Q: What does LDA give for SnTe (tin telluride) (No. 62) (-3% biaxial strain in the (100) plane) (remark: without LO-TO splitting)?
A: The highest zone-center phonon frequency is 132 cm⁻¹.

Task: estimate the MS-B86bl result for AlB2N3 (No. 8) (at 8 GPa).
Answer: calculated smallest direct gap 3.603 eV

Task: estimate the HSE06 result for r-boron nitride.
Answer: calculated band gap 5.4 eV
As measured, it has an optical gap of 5.95 eV (3-layer polytype, 8 K, micro-photoluminescence).

Q: What does TM give for Zn2NiHf (No. 216) (on the lattice of HfPdZn2)?
A: The calculated band gap is 0.0 eV.

Task: estimate the LDA result for Ta4Nb4SiGe3 (No. 38) (remark: doubtful).
Answer: density of states within about 0.4 eV of the Fermi level 0.561 states/eV per atom

Task: estimate the HSE06 result for ZnAu2Pd2 (No. 139).
Answer: elastic constant C33 171.4 GPa, elastic constant C44 67.65 GPa, Poisson's ratio (Hill average) 0.380, longitudinal speed of sound in a polycrystal 3.761 km/s, transverse speed of sound in a polycrystal 1.654 km/s and elastic Debye temperature 222.2 K

Task: estimate the LDA+U result for IrCoCu2S4 (No. 6).
Answer: energy of mixing from CuIrS2 and CuCoS2 in the P21/m structure 12.73 meV/atom

Q: What does r2SCAN give for PbCdSTe (Cm)?
A: The volume is 27 Å³ per atom.

Q: What does HSE12s give for Zn3MgSi4O12 (No. 5)?
A: The calculated band gap is 6.0 eV.

Task: estimate the PBEsol result for AgCuAl2 (Pmmm).
Answer: density of states within about 0.2 eV of the Fermi level 0.332 states/eV per atom and mean Fermi velocity 9.436 10⁵ m/s

Q: What does SevenNet-l3i5 (machine-learned potential) give for LiNa2N9 (No. 12)?
A: The formation energy is -0.2 eV per atom.

Task: estimate the r2SCAN result for two-layer pseudowollastonite (calcium metasilicate) (+2% biaxial strain in the (001) plane, other dimensions held).
Answer: calculated smallest direct gap 5.383 eV

Q: What does r2SCAN give for OsTi2 (No. 164)?
A: The density of states within about 0.2 eV of the Fermi level is 0.492 states/eV per atom, the spin polarisation near the Fermi level is 5.27 % and the largest spin moment on one atom is 1.289 μB.

Task: estimate the PET-OMat-S (machine-learned potential) result for Cu4NbLi (No. 216) (remark: without LO-TO splitting).
Answer: highest zone-center phonon frequency 354 cm⁻¹

Task: estimate the evGW0@r²SCAN result for PbSr4Te5 (No. 139).
Answer: calculated smallest direct gap 2.009 eV

Q: What does SevenNet-l3i5 (machine-learned potential) give for half-Heusler MgAuSn (F-43m) (remark: without LO-TO splitting)?
A: The highest zone-center phonon frequency is 171 cm⁻¹.